Calculations on Al<sub>3</sub>ZnCo<sub>2</sub> (P4/mmm) with HSE06 (remark: doubtful: it includes the strain energy of another functional's geometry) yield a formation energy per atom of -0.33 eV per atom.
With vdW-DF2, we obtain for InAl6N7 (Imm2) a formation energy per atom of -1.35 eV per atom.
With PBEsol, we obtain for GaY<sub>3</sub>Se<sub>4</sub>S<sub>2</sub> (P1) a formation energy per atom of -1.65 eV per atom.
Calculations on GaCuRhTa (F-43m) with WC (remark: doubtful: it includes the strain energy of another functional's geometry) yield a formation energy per atom of -0.33 eV per atom.
With HSE06, we obtain for TaCo2Ni (I-4m2) (remark: doubtful: it includes the strain energy of another functional's geometry) a formation energy per atom of -0.17 eV per atom.
Calculations on a two-dimensional (2D) nanosheet of Hf<sub>3</sub>ScTe<sub>8</sub> (C2/m) (1L) with LDA (remark: doubtful: it includes the strain energy of another functional's geometry) yield a formation energy per atom of -0.74 eV per atom.
With MS2, we obtain for ordered In<sub>0.75</sub>Al<sub>0.25</sub>Sb<sub>0.375</sub>P<sub>0.375</sub>As<sub>0.25</sub> (Cm) (remark: doubtful: it includes the strain energy of another functional's geometry) a formation energy per atom of -0.19 eV per atom.
Calculations on GaAlRu (Fdd2) with SCAN (remark: doubtful: it includes the strain energy of another functional's geometry) yield a formation energy per atom of -0.70 eV per atom.
Calculations on ordered Cd<sub>0.5</sub>Zn<sub>0.5</sub>PbAs<sub>2</sub> (I-4) with SG4 yield a formation energy per atom of 0.10 eV per atom.
Calculations on NiTaSi (Pnma) with r2SCAN yield a formation energy per atom of -0.71 eV per atom.
Calculations on In<sub>2</sub>AuPd<sub>8</sub> (Immm) with BLYP (remark: doubtful: it includes the strain energy of another functional's geometry) yield a formation energy per atom of -0.18 eV per atom.
With PBEsol, we obtain for Zn<sub>5</sub>ZrMg<sub>4</sub> (P4/mmm) a formation energy per atom of -0.12 eV per atom.
Calculations on NiCo<sub>2</sub>Te<sub>6</sub> (P-31m) with vdW-DF (remark: doubtful: it includes the strain energy of another functional's geometry) yield a formation energy per atom of 0.05 eV per atom.
Calculations on Co<sub>10</sub>Fe<sub>3</sub>Mn (Pm) with PBEsol (remark: doubtful) yield a formation energy per atom of 0.04 eV per atom.
With WC, we obtain for CoNi2Sn4 (C2/m) (remark: doubtful: it includes the strain energy of another functional's geometry) a formation energy per atom of -0.15 eV per atom.
Calculations on PtPd3Te8 (P-3m1) with r2SCAN yield a formation energy per atom of -0.36 eV per atom.
Calculations on Au<sub>3</sub>Ba<sub>4</sub> (R-3m) with r2SCAN yield a formation energy per atom of -0.68 eV per atom.
With r2SCAN, we obtain for ordered GeS<sub>0.4</sub>Se<sub>0.4</sub>Te<sub>0.2</sub> (Cm) (remark: doubtful: it includes the strain energy of another functional's geometry) a formation energy per atom of -0.12 eV per atom.
Calculations on Sr4Ca6Pd3Ir (P1) with LDA (remark: doubtful: it includes the strain energy of another functional's geometry) yield a formation energy per atom of -0.40 eV per atom.
Calculations on Ca2Pd2Cu (Immm) with HSE06 (remark: doubtful: it includes the strain energy of another functional's geometry) yield a formation energy per atom of -0.65 eV per atom.
With r2SCAN, we obtain for Rb2K2Mg4BiSb3 (I4mm) a formation energy per atom of -0.71 eV per atom.
With WC, we obtain for Ca2LaZn3 (P4/mmm) (remark: doubtful: it includes the strain energy of another functional's geometry) a formation energy per atom of -0.17 eV per atom.
Calculations on Pd<sub>3</sub>Ti (I4/mmm) with r2SCAN+rVV10 yield a formation energy per atom of -0.63 eV per atom. Experiment gives Pd3Ti (P63/mmc) a formation enthalpy of -260 kJ/mol (powder, direct synthesis calorimetry).
Calculations on SrGe2O5 (P-1) with MACE-MPA-0 (machine-learned potential) yield a formation energy per atom of -2.21 eV per atom.